{"formula": "Ni2In-type MnFeGe", "case": "+1% uniaxial strain along [1-100]", "xc": "MACE-MPA-0 (machine-learned potential)", "cell volume per atom [Å^3/atom]": 12.5}
{"formula": "ZnS", "sg": "P6_3mc, #186", "xc": "Stillinger-Weber (force field)", "cell volume per atom [Å^3/atom]": 19.7, "experiment": "ZnS (4-layer polytype, P63mc): volume = 19.81 Å³/atom (diffraction)"}
{"formula": "Mn2Ni3Zn", "sg": "P-3m1, #164", "xc": "BEEF-vdW", "cell volume per atom [Å^3/atom]": 12.5}
{"formula": "Ti5Cu4Pt", "sg": "P4/mmm", "xc": "r2SCAN+rVV10", "cell volume per atom [Å^3/atom]": 14.5}
{"formula": "U2Nb", "sg": "P6/mmm, #191", "xc": "LAK", "cell volume per atom [Å^3/atom]": 20.1}
{"formula": "nevskite (BiSe)", "sg": "P-3m1", "case": "-1.5% uniaxial strain along [1-100]", "xc": "vdW-DF3-opt1", "cell volume per atom [Å^3/atom]": 29.2, "experiment": "unstrained BiSe (Fm-3m): volume = 26.87 Å³/atom (diffraction)"}
{"formula": "CuCd2GaSe4", "sg": "Pmn21", "xc": "GGA-PBEsol", "cell volume per atom [Å^3/atom]": 24.7}
{"formula": "K2RuF6", "sg": "P-3m1, #164", "xc": "LDA", "cell volume per atom [Å^3/atom]": 12.9}
{"formula": "Ti6O", "sg": "P-31m, #162", "xc": "GGA-PBEsol", "cell volume per atom [Å^3/atom]": 14.8, "experiment": "volume = 15.43 Å³/atom (diffraction)"}
{"formula": "Ba4CuAuAs2", "sg": "P4/mmm", "xc": "BEEF-vdW", "cell volume per atom [Å^3/atom]": 32.5}
{"formula": "Nb2Mo5W5", "sg": "P2/c, #13", "case": "+1% biaxial strain in the (001) plane", "xc": "HISS", "cell volume per atom [Å^3/atom]": 16.1}
{"formula": "K3Ag3SbAs", "sg": "R3m, #160", "case": "at 4.5 GPa", "xc": "r²SCAN", "cell volume per atom [Å^3/atom]": 25.7}
{"formula": "Cu5Li4", "sg": "I4/mmm", "xc": "PET-OMat-S (machine-learned potential)", "cell volume per atom [Å^3/atom]": 12.6}
{"formula": "CrCo4Ga3", "sg": "P4/mmm, #123", "xc": "LDA", "cell volume per atom [Å^3/atom]": 11.0}
{"formula": "Pd3Mn7", "sg": "C2/m, #12", "xc": "r²SCAN", "remark": "doubtful: it relaxed to a cell whose proportions differ from the given one's by over 8%", "cell volume per atom [Å^3/atom]": 15.4}
{"formula": "Sc4GeTe3", "sg": "Pm-3m", "case": "+2% biaxial strain in the (001) plane", "xc": "r²SCAN", "cell volume per atom [Å^3/atom]": 25.2}